Calculated properties

Task: estimate the r2SCAN result for YSb on AlSb(110).
Answer: specific interfacial energy 0.412 J/m^2

Q: What does r2SCAN give for Mn4FeGe3 (P-31m)?
A: The magnetic moment is 1.88 μB per atom.
Experimentally, Mn0.8Fe0.2Ge0.6 (alloy, P63/mcm) has a saturation moment per atom of 1.312 μB (Sucksmith balance).

Q: What does r2SCAN+rVV10 with HSE06 band edges give for tetragonal MgF2(100) on top of orthorhombic RbO(011)?
A: The valence band offset Ev(film) − Ev(substrate) is -7.88 eV and the conduction band offset Ec(film) − Ec(substrate) is -1.75 eV.

Q: What does r2SCAN+rVV10 give for the α-CdP2(100)/zinc-blende AlSb(110) interface?
A: The work of separation W_sep is 0.496 J/m^2, the shortest film–substrate distance is 2.47 Å and the dipole-induced potential shift at the interface is -0.389 eV.

Task: estimate the r2SCAN+rVV10 with HSE06 band edges result for GaSe on WTeS (remark: this method failed a lab check: barrier for holes).
Answer: valence band offset Ev(bottom layer) − Ev(top layer) 0.312 eV

Q: What does r2SCAN+rVV10 with HSE06 band edges give for P42/mnm MgF2(100) on Fm-3m SnTe(100)?
A: The valence band offset Ev(film) − Ev(substrate) is -7.27 eV and the conduction band offset Ec(film) − Ec(substrate) is 2.10 eV.

Task: estimate the r2SCAN+rVV10 with HSE06 band edges result for cubic CdSe(100) on top of hexagonal MoTe2(0001), fit 2.
Answer: valence band offset Ev(film) − Ev(substrate) -0.180 eV and conduction band offset Ec(film) − Ec(substrate) 0.00172 eV

Task: estimate the r2SCAN+rVV10 with HSE06 band edges result for the CoAl(110)/YF3(111) interface.
Answer: n-type SBH 3.77 eV